Simulation summary

Q: What does PET-MAD-S 1.6 (machine-learned potential) give for NaNbO3 in R3m, rhombohedral?
A: The volume is 12.4 Å³ per atom.
Experiment gives NaNbO3 (Pbcm) a volume of 11.88 Å³/atom (diffraction).

Task: estimate the WC result for CaSn in Cmcm, orthorhombic (ε_[001] = +2%, uniaxial).
Answer: volume 29.8 Å³ per atom

Q: What does PBEsol give for layered hexagonal AlN in P63/mmc (started as P63/mmc)?
A: The volume is 9.8 Å³ per atom.
When AlN (P63mc) is measured, the volume is 10.43 Å³/atom (diffraction).

Q: What does PET-OMat-S (machine-learned potential) give for Fe2IrPd in P4/mmm, tetragonal (-0.8% equibiaxial strain in (001))?
A: The volume is 13.4 Å³ per atom.

Q: What does SevenNet-0 (machine-learned potential) give for Ga4Al4NP7 in Cm, monoclinic?
A: The volume is 19.7 Å³ per atom.

Q: What does GFN1-xTB (tight binding) give for TiSSe in P-3m1, trigonal (remark: doubtful: it relaxed to a cell whose proportions differ from the given one's by over 8%)?
A: The volume is 18.2 Å³ per atom.

Q: What does PBE give for beta-MgH2 in Pa-3, cubic?
A: The volume is 9.3 Å³ per atom.
When MgH2 (P42/mnm) is measured, the volume is 10.27 Å³/atom (diffraction).

Task: estimate the PBE result for ordered Si2.25Ge0.75N4 in P1, triclinic (-1% equibiaxial strain in (100)).
Answer: volume 11.0 Å³ per atom

Task: estimate the PBEsol result for ZnCdTe2 in P-4m2 (at 4.5 GPa).
Answer: volume 29.2 Å³ per atom

Q: What does r2SCAN give for B19′ NiTi (-4.5% equibiaxial strain in (010))?
A: The volume is 12.9 Å³ per atom.
Experiment gives unstrained NiTi (P21/m) a volume of 13.73 Å³/atom (diffraction).

Task: estimate the PBEsol result for zinc-blende InAs (ε_[001] = +1%, uniaxial).
Answer: volume 28.3 Å³ per atom
As measured, unstrained InAs (F-43m) has a volume of 27.79 Å³/atom (diffraction).

Q: What does rigid-ion Morse (force field) give for 2H-CuAlO2 (+2% equibiaxial strain in (0001))?
A: The volume is 10.2 Å³ per atom.
Measurements on unstrained CuAlO2 (P63/mmc) find a volume of 9.99 Å³/atom (diffraction).

Q: What does PET-OMat-S (machine-learned potential) give for LaBiIn2O6 in P-3m1, trigonal?
A: The volume is 15.9 Å³ per atom.

Q: What does PBE give for Ce2Ni2In in P4/mbm?
A: The volume is 20.8 Å³ per atom.

Task: estimate the PBE result for CdPtCl6 in R-3, rhombohedral.
Answer: volume 23.1 Å³ per atom

Q: What does PBE+D3 give for Ca4BiAs in I4mm?
A: The volume is 30.0 Å³ per atom.